Computed values

- Au1 Cl1 I2 Rb4 in P2/m, #10, Cl-site Se, 1 in 4: HSE06 computed widest DOS gap near the Fermi level EF 2.387 eV, computed electronic gap between occupied and empty levels 1.428 eV, net spin magnetic moment per cell 1 Bohr magnetons
- Ag2 Hg1 Se3 Si1 Te1 in Cm, #8, Se-site S (site 2 of 2), 1 in 12: HSE06 computed widest DOS gap near the Fermi level EF 0.847 eV, computed electronic gap between occupied and empty levels 0.847 eV
- ZnFePO5 in P-1, neutral O vacancy (site 2 of 5), 32-atom cell: HISS computed widest DOS gap near the Fermi level EF 2.935 eV, computed electronic gap between occupied and empty levels 2.935 eV, net spin magnetic moment per cell 0.000 Bohr magnetons, largest local spin magnetic moment μ_spin 4.169 Bohr magnetons
- CsSrN9 in C2/c: PBEsol computed widest DOS gap near the Fermi level EF 3.775 eV, computed electronic gap between occupied and empty levels 3.775 eV
- cubic BAs in F-43m, Zn substituting for B, 1 in 16: TM computed widest DOS gap near the Fermi level EF 0.946 eV, computed electronic gap between occupied and empty levels 0.000 eV [experiment: undoped BAs (cubic (zinc blende), F-43m): band gap 1.82 eV (single crystal, 300 K, UV-visible absorption)]
- Al1 As4 Ga2 In1 in Pmm2, #25, Ga-site Fe (site 1 of 2), 1 in 8: DD-r2SCANH computed widest DOS gap near the Fermi level EF 0.736 eV, computed electronic gap between occupied and empty levels 0.736 eV, net spin magnetic moment per cell 5 Bohr magnetons, largest local spin magnetic moment μ_spin 3.731 Bohr magnetons
- Ga2 Sr1 Te4 in Cccm, #66, neutral vacancy on the Te sublattice (site 1 of 2), 28-atom cell: HSE06@PBE computed widest DOS gap near the Fermi level EF 1.037 eV, computed electronic gap between occupied and empty levels 1.037 eV [experiment: undoped Ga2 Sr1 Te4 (I4/mcm): band gap 0.93 eV (powder, 295 K, diffuse reflectance)]
- H2 S2 Sr1 in P-3m1, #164, neutral vacancy on the H sublattice, 45-atom cell: r2SCANh computed widest DOS gap near the Fermi level EF 2.809 eV, computed electronic gap between occupied and empty levels 1.508 eV, net spin magnetic moment per cell 1 Bohr magnetons
- MgZnMo2N4 in P-3m1, P substituting for N (next to 3 Mg and 3 Mo), 1 in 16: r2SCAN+rVV10 computed widest DOS gap near the Fermi level EF 0.708 eV, computed electronic gap between occupied and empty levels 0.708 eV
- monoclinic ZrO2, Zr-site Ga, 1 in 8: HSE06 (remark: doubtful: the result may owe much to the strain of another method's geometry) computed widest DOS gap near the Fermi level EF 4.289 eV, computed electronic gap between occupied and empty levels 0.496 eV [experiment: undoped ZrO2 (P21/c): band gap 5.5 eV]
- Pb7Se4Te3 in Cm, I substituting for Se (site 4 of 4), 1 in 12: mTASK computed widest DOS gap near the Fermi level EF 1.322 eV, computed electronic gap between occupied and empty levels 0.000 eV
- Al1 Ga5 In1 P7 in Imm2, #44, neutral vacancy on the Ga sublattice (site 3 of 5), 28-atom cell: MGGAC computed widest DOS gap near the Fermi level EF 1.511 eV, computed electronic gap between occupied and empty levels 0.000 eV
- h-YInO3: HSEsol computed widest DOS gap near the Fermi level EF 3.607 eV, computed electronic gap between occupied and empty levels 3.607 eV [experiment: band gap 3.8 eV (powder, diffuse reflectance edge)]
- Ac1 O3 Sc1 in Imma, #74: r2SCANh computed widest DOS gap near the Fermi level EF 5.547 eV, computed electronic gap between occupied and empty levels 5.547 eV
- Zn8SSe7 in Cm: r2SCAN+SOC computed widest DOS gap near the Fermi level EF 1.876 eV, computed electronic gap between occupied and empty levels 1.876 eV
- SrAg2Te2 in P-3m1, neutral Te vacancy, 45-atom cell: PBEsol computed widest DOS gap near the Fermi level EF 1.063 eV, computed electronic gap between occupied and empty levels 1.063 eV
- Cd2 P2 Ra1 in P-3m1, #164, P-site Ge, 1 in 12: HSE06 (remark: doubtful: the k-mesh, or the interpolation on it, may be too coarse) computed widest DOS gap near the Fermi level EF 0.867 eV, net spin magnetic moment per cell 0.000 Bohr magnetons, largest local spin magnetic moment μ_spin 0.000 Bohr magnetons
- Mo3 S9 Se1 W2, two-dimensional structure: HSE06 computed widest DOS gap near the Fermi level EF 2.225 eV, computed electronic gap between occupied and empty levels 2.225 eV
- LaTa3O9 in Pnma, neutral La interstitial, 52-atom cell: HSE06 computed widest DOS gap near the Fermi level EF 3.621 eV, computed electronic gap between occupied and empty levels 0.000 eV [experiment: undoped LaTa3O9 (perovskite): band gap 3.87 eV]
- Li4 N6 Si2 Sr3 in C2/m, #12: DD-r2SCANH computed widest DOS gap near the Fermi level EF 3.973 eV, computed electronic gap between occupied and empty levels 3.973 eV
- Se in P3121, Be substituting for Se, 3.7% Be: HSE06+D3(BJ) (remark: doubtful) computed widest DOS gap near the Fermi level EF 1.273 eV, computed electronic gap between occupied and empty levels 1.273 eV [experiment: undoped Se (hexagonal, P3121): band gap 1.74 eV (300 K)]
- K2HN3C3O3 in Cmcm, #63, neutral H self-interstitial, 24-atom cell: PBEsol+SOC computed widest DOS gap near the Fermi level EF 3.687 eV, computed electronic gap between occupied and empty levels 0.604 eV [experiment: undoped K2HN3C3O3 (Cmcm): optical gap 4.94 eV (UV absorption cut-off edge)]
- Ba2 O5 W1 in Pnma, #62, W-site Sn, 1 in 4: BEEF-vdW computed widest DOS gap near the Fermi level EF 2.421 eV, computed electronic gap between occupied and empty levels 0.000 eV [experiment: undoped Ba2 O5 W1 (Pnma): band gap 3.9 eV (powder, UV-vis diffuse reflectance)]
- chalcopyrite ZnSnAs2 in I-42d, Be substituting for Zn, 1 in 8: HSE12s computed widest DOS gap near the Fermi level EF 0.924 eV, computed electronic gap between occupied and empty levels 0.924 eV [experiment: undoped ZnSnAs2 (I-42d): band gap 0.65 eV]